First-principles data

1. AgNTi2Zr (space group P4/mmm): PET-MAD-S 1.6 (machine-learned potential) formation energy -0.8 eV per atom
2. Mg5Pt2 (space group C2/c), (001) surface, t_film = 7.5 Å: r2SCAN+D3(BJ)+SOC work function 3.9 eV
3. CaMnRuSi2 (space group I-4m2): HSE calculated band gap 0.0 eV
4. Au3CaZn3 (space group P63/m), (0001) surface, t_film = 8.4 Å: HSE12 work function 3.6 eV
5. ZrMo2O8 (space group C2/m), Sc substituting for Zr, 1 in 4: r2SCAN+rVV10 mean distance from the doped site to its 6 nearest neighbours 2.080 Å
6. Al4As3Sb (space group P3m1), neutral Li interstitial, 64-atom cell, from the pure elements: GGA-PBEsol formation energy 0.2 eV
7. CuSc3Si2Zn3 (space group P-62m): r²SCAN formation energy -0.6 eV per atom
8. Ag2InSr5 (space group Fmmm), neutral vacant indium site (VIn), 32-atom supercell, elemental reference states: MACE-MPA-0 (machine-learned potential) formation energy 1.3 eV
9. GeMn (space group P6/mmm): r2SCAN+rVV10 density of states within about 0.2 eV of the Fermi level 0.312 states/eV per atom, spin polarisation near the Fermi level -27.36 %, largest spin moment on one atom 2.473 μB [expt.: GeMn (B20 cubic, P213): ordered moment 1.83 μB (for Mn, 10 K, neutron powder diffraction)]
10. Ti3SiO (space group Cmcm), (110) surface, 11.9 Å film: HSE (remark: doubtful: it includes the strain energy of another functional's geometry) surface energy 2.2 J/m²
11. AsBi2Sb3Y6 (space group C2): r²SCAN density of states within about 0.4 eV of the Fermi level 0.125 states/eV per atom, energy of mixing from Y6AsSb5 and Y6AsBi5 in the C2/m structure 1.444 meV/atom
12. orthorhombic BaCu2S2, (001) surface, t_film = 20.4 Å: r²SCAN mean distance to the nearest neighbour 2.461 Å, distance between the film's outermost nuclei 18.74 Å, shortest distance between two atoms 2.211 Å
13. KRhTe2 (space group R3m): SevenNet-l3i5 (machine-learned potential) elastic constant C44 14.52 GPa, Poisson's ratio (Hill average) 0.327, longitudinal speed of sound in a polycrystal 3.272 km/s, transverse speed of sound in a polycrystal 1.660 km/s, elastic Debye temperature 180.5 K
14. As2GaIn, (110) thin film, ~8 Å thick: MS0 electron affinity 3.8 eV
15. Ga3O14SbSi2Sr3 (space group P321), indium-for-gallium substitution (InGa), substituted fraction x = 1/6: r2SCAN+rVV10 calculated widest gap near the Fermi level 4.176 eV, calculated gap between filled and empty levels 4.176 eV
16. IrMg4PtSi2 (space group P-6m2): PET-OMat-S (machine-learned potential) bulk modulus 100 GPa